Simulation summary

formula	space group	method	static dielectric constant	lab value
CaLa2Cu2O6	I4/mmm	r2SCAN and HSE06	37.7	-
La<sub>3</sub>MgAlS<sub>7</sub>	P6<sub>3</sub>, #173	r²SCAN	16.9	-
SrSn2Te3	P-3m1	r2SCAN and r2SCAN+rVV10	121.0	-
MgAlF5·2H2O	Imma	r²SCAN	5.1	-
In4Se3S	P63mc	r2SCAN and r2SCAN+rVV10	9.4	-
La(CN2)Cl	P21/m	r²SCAN	13.8	-
La<sub>2</sub>ReO<sub>5</sub>	I4/m, #87	r²SCAN	20.2	-
HfSnS<sub>4</sub>	P2/m, #10	r2SCAN and r2SCAN+rVV10	23.9	-
BiInO<sub>3</sub>	Pnma, #62	r²SCAN	62.0	BiInO3 (Pnma): static permittivity = 45 (film, impedance analyser)
BaAgSb	P-6m2, #187	r2SCAN and r2SCAN+rVV10	19.2	-
Ca<sub>2</sub>BN<sub>2</sub>F	Pnma, #62	r²SCAN	9.8	-
Sr<sub>6</sub>Ta<sub>2</sub>O<sub>11</sub>	P1, #1	r²SCAN	15.0	Sr6Ta2O11 (phase not stated): static permittivity = 14.3